First-principles data

NbMoO5 (Amm2), at 8 GPa
functional: CHGNet 0.3.0 (machine-learned potential)
average volume per atom: 13.5 Å³ per atom

GeSSe (P3m1)
functional: PET-MAD-S 1.6+D3(BJ) (machine-learned potential)
G_Hill: 19.76 GPa
Young's modulus (Voigt–Reuss–Hill average): 50.80 GPa
single-crystal elastic constant C11: 129.5 GPa
single-crystal elastic constant C12: 55.81 GPa
single-crystal elastic constant C13: 12.11 GPa
single-crystal elastic constant C33: 33.05 GPa

AlIn2GaN2As2 (P2)
functional: DFT-PBE
average volume per atom: 19.2 Å³ per atom

CGeNb2 (P63/mmc), lattice fixed to that of Nb2CSn
functional: LAK
computed bandgap: 0.00 eV
experimental value: unstrained CGeNb2 (P63/mmc): band gap 0 eV (a metal, no gap)

Li2NiO4Zr (C2/m), uniaxial strain ε = -0.8% along [010]
functional: PW91
average volume per atom: 10.0 Å³ per atom

GaSe2Tl, two-dimensional structure
functional: DFT-r2SCAN
remark: doubtful
valence band maximum below the vacuum level: 5.37 eV

Ge5Si (P3m1), at a pressure of 0.5 GPa
functional: GFN1-xTB (tight binding)
remark: without LO-TO splitting
ω_max(Γ): 322 cm-1

Al5As4P (R3m), (0001) plane strained biaxially by +1%
functional: GFN1-xTB (tight binding)
elastic strain energy: 1.784 meV/atom
mean in-plane stress σ_∥ (positive = tensile): 1.299 GPa

SeZn (P4/nmm), (001) plane strained biaxially by +3%
functional: PBE+D3(BJ)
softest optical mode frequency at q = 0 (negative if unstable): 72.16 cm-1

YTaO4 (P21), +2.4% biaxial strain in the (001) plane
functional: HSE06@PBE
computed smallest valence-to-conduction band gap at the same k-point: 5.048 eV
experimental value: unstrained YTaO4 (C2/c): optical gap 5.0 eV (single crystal, absorption edge from Tauc plots of polarized transmittance)

Sc3Ta2 (P3m1)
functional: DFT-PBEsol
formation enthalpy: 0.19 eV/atom

ThAu2Al2 (P4/nmm), -1.5% biaxial strain in the (110) plane
functional: PET-OMat-S (machine-learned potential)
softest optical mode frequency at q = 0 (negative if unstable): 49.60 cm-1

C3Ti4 (R-3m), (10-10) biaxial strain, ε_∥ = +3%, ε_⊥ = 0
functional: PET-OMAD-S (machine-learned potential)
elastic strain energy: 25.76 meV/atom
mean in-plane stress σ_∥ (positive = tensile): 10.35 GPa

corundum-type In2O3, (0001) plane strained biaxially by -2%
functional: HSE06@PBE
computed smallest valence-to-conduction band gap at the same k-point: 2.505 eV
experimental value: unstrained In2O3 (Ia-3): optical gap 3.7 eV

rock-salt GeSe (Fm-3m)
functional: rev-vdW-DF2
isotropic aggregate V_P: 4.594 km s⁻¹
transverse sound velocity v_t of the polycrystalline aggregate: 2.808 km s⁻¹
Debye temperature (elastic): 327.4 K

Al2B3Ga3N8 (Pmm2)
functional: PET-MAD-S 1.6 (machine-learned potential)
remark: doubtful: it includes the strain energy of another functional's geometry
formation enthalpy: -0.62 eV/atom